Computed values

According to r2SCAN, TiWRu3Co2Ni (I212121) (at 4 GPa) has an atomic volume of 13 Å³ per atom. According to TM, Ni3AgCuAl3 (Pmm2) has an atomic volume of 13 Å³ per atom. At the PET-OMat-S (machine-learned potential) level, tetragonal PtPd₂Au (P4/mmm) ((001) biaxial strain, ε = +2%) shows an atomic volume of 16 Å³ per atom. At the PET-MAD-S 1.6 (machine-learned potential) level, D019 V₃Sn (P6₃/mmc) shows an atomic volume of 15 Å³ per atom. When V3Sn (P63/mmc) is measured, the volume is 15.99 Å³/atom (diffraction). According to HSE06, NiAs-type BaO (P6₃/mmc) ((101̄0) biaxial strain, ε = -1%) has an atomic volume of 20 Å³ per atom. At the EAM (force field) level, tetragonal Ti₂Cu₃ (I4/mmm) ((001) biaxial strain, ε = -0.5%) shows an atomic volume of 14 Å³ per atom. Experiment gives unstrained Ti2Cu3 (I4/mmm) a volume of 13.77 Å³/atom (diffraction). According to GFN1-xTB (tight binding), rhombohedral InGaAl₃P₅ (R3m) ((0001) biaxial strain, ε = +2.4%) has an atomic volume of 23 Å³ per atom. According to r2SCAN, VGe2 (P6222) (+2% biaxial strain in the (0001) plane) has an atomic volume of 15 Å³ per atom. At the MS-B86bl level, half-Heusler DyAuPb shows an atomic volume of 27 Å³ per atom. In experiments on it, the volume is 25.38 Å³/atom (diffraction). At the r2SCAN level, tetragonal InGa₂ (I4/mmm) shows an atomic volume of 21 Å³ per atom. According to LDA, tetragonal V₃NbRu₂ (P4/mmm) has an atomic volume of 13 Å³ per atom. At the r2SCAN level, orthorhombic Ni₅PtCu₁₀ (Cmmm) shows an atomic volume of 11 Å³ per atom. At the r2SCAN level, trigonal Ga₂Sb₄P₅As (P3m1) (remark: doubtful: it relaxed to a cell whose proportions differ from the given one's by over 8%) shows an atomic volume of 30 Å³ per atom. According to mBEEF, orthorhombic IrSiP (Pmn2₁) ((010) biaxial strain, ε = +0.75%) has an atomic volume of 15 Å³ per atom. According to CHGNet 0.3.0 (machine-learned potential), PtSeO4 (Cmcm) has an atomic volume of 13 Å³ per atom. At the HSE06 level, Ni5TlP (P4/mmm) shows an atomic volume of 12 Å³ per atom.